Calculated properties

1. LiAg<sub>2</sub>Al<sub>3</sub>O<sub>6</sub> in C2/m: MACE-MPA-0 (machine-learned potential) G<sub>H</sub> 57.54 GPa, aggregate Young's modulus Y (VRH) 152.2 GPa, polycrystalline Poisson's ratio ν (Hill average) 0.323, longitudinal wave speed c<sub>L</sub> in a polycrystal 6.654 km s⁻¹, transverse wave speed c<sub>T</sub> in a polycrystalline solid 3.403 km s⁻¹, Debye temperature from elastic constants 508.4 K
2. Hf<sub>3</sub>Se in Cmcm: DFT-HSE06 heat of formation -0.64 eV per atom
3. Li<sub>2</sub>InAlSe<sub>2</sub>S<sub>2</sub> in C2: DFT-HSE06 calculated minimum direct band gap 2.995 eV
4. SiC (silicon carbide) in P3m1, ε_[11-20] = -3%, uniaxial: DFT-HSE06 calculated minimum direct band gap 3.670 eV, E<sub>strained</sub> − E<sub>unstrained</sub> 15.21 meV per atom, uniaxial stress (+ tensile, − compressive) -16.11 GPa [experiment: unstrained SiC (3C, F-43m): smallest direct gap 5.8 eV (X5v-X1c critical point transition, assigned with band calculation, reflectivity)]
5. Ge3Si2 in I41/amd: DFT-HSE06 calculated band gap 0.94 eV [experiment: Si0.4Ge0.6 (alloy, amorphous): optical gap 1.53 eV (film, hydrogenated (about 10 at.% H), E04 gap (absorption 10^4 cm-1), photothermal deflection spectroscopy)]
6. Mg<sub>3</sub>Te<sub>2</sub>S in Cc, +0.75% isotropic strain within the (001) plane: PET-MAD-S 1.6 (machine-learned potential) volume 29.8 A^3/atom
7. Co<sub>2</sub>Sn<sub>3</sub>Pb in Fmm2, at 8 GPa: PET-OMat-S (machine-learned potential) lowest optical phonon frequency at Γ (imaginary shown as negative) 103.0 cm-1
8. Cu<sub>3</sub>N (cuprous nitride) in P6<sub>3</sub>22: HSE12 calculated band gap 0.00 eV [experiment: Cu3N (phase not stated): optical gap 1.48 eV (powder, direct gap, Cu second phase present)]
9. Nb3W3AlSn in R3: PET-OMAD-S (machine-learned potential) bulk modulus 196 GPa
10. Hf<sub>2</sub>CN<sub>4</sub> in P-3m1: RPA@r2SCAN heat of formation -1.12 eV per atom
11. Bi<sub>2</sub>STeCl<sub>2</sub> in P3m1: rVV10 volume 31.0 A^3/atom
12. Ba2SrAs2 in P-3m1, -0.75% biaxial strain in the (0001) plane: DFT-r2SCAN (remark: without LO-TO splitting) highest Γ-point phonon frequency 147 cm-1
13. SrCaCd<sub>2</sub>Sn<sub>2</sub> in P3m1, constrained to the SrCaZn<sub>2</sub>Sn<sub>2</sub> lattice: DFT-HSE06 (remark: doubtful: it relaxed to a cell whose proportions differ from the given one's by over 8%) DOS within ~0.2 eV of E<sub>F</sub> 0.218 states/eV per atom
14. Y<sub>2</sub>LuAlO<sub>6</sub> in R-3, +1% isotropic strain within the (10-10) plane: SevenNet-l3i5+D3(BJ) (machine-learned potential) volume 12.2 A^3/atom
15. Rb<sub>2</sub>CdZnF<sub>6</sub> in Fm-3m: DFT-PBEsol volume 15.5 A^3/atom
16. CuInAl<sub>3</sub>GaS<sub>8</sub> in R3m: SevenNet-0 (machine-learned potential) lowest optical phonon frequency at Γ (imaginary shown as negative) 74.81 cm-1
17. Ta<sub>4</sub>Mo in R-3m, ε_[11-20] = +2.25%, uniaxial: SevenNet-l3i5 (machine-learned potential) E<sub>strained</sub> − E<sub>unstrained</sub> 1.971 meV per atom, uniaxial stress (+ tensile, − compressive) 1.557 GPa
18. BeCd<sub>3</sub>S<sub>2</sub>Te<sub>2</sub> in R3m: SCAN hole effective mass (harmonic mean over directions) 0.281 m0
19. Ba2Au in P-3m1, +4.5% shear strain between [11-20] and [0001]: vdW-DF2 DOS within ~0.2 eV of E<sub>F</sub> 0.898 states/eV per atom, avg. Fermi velocity v<sub>F</sub> 4.007 10⁵ m/s, E<sub>strained</sub> − E<sub>unstrained</sub> 1.580 meV per atom, τ<sub>shear</sub> 0.207 GPa
20. AlAs (aluminum arsenide) in P4<sub>2</sub>/mnm, ε_[110] = -3.6%, uniaxial: DFT-PBEsol (remark: without LO-TO splitting) highest Γ-point phonon frequency 379 cm-1 [experiment: unstrained AlAs (zinc blende, F-43m): highest zone-centre phonon 363 cm⁻¹ (Raman)]
21. Li<sub>4</sub>SrSb<sub>2</sub> in R-3m: rev-vdW-DF2 lowest optical phonon frequency at Γ (imaginary shown as negative) 65.18 cm-1
22. B<sub>2</sub>AsSb in R3m: DFT-r2SCAN calculated band gap 0.83 eV
23. Ti<sub>2</sub>RhNi in P4/mmm, constrained to the Sc<sub>2</sub>RhNi lattice: DFT-r2SCAN lowest optical phonon frequency at Γ (imaginary shown as negative) 15.00 cm-1
24. Ba<sub>3</sub>SiO<sub>5</sub> (tribarium silicate) in P-43m: MACE-MPA-0+D3(BJ) (machine-learned potential) G<sub>H</sub> 31.93 GPa, aggregate Young's modulus Y (VRH) 83.79 GPa, C<sub>11</sub> 106.9 GPa, C<sub>12</sub> 57.99 GPa, C<sub>44</sub> 38.20 GPa, polycrystalline Poisson's ratio ν (Hill average) 0.312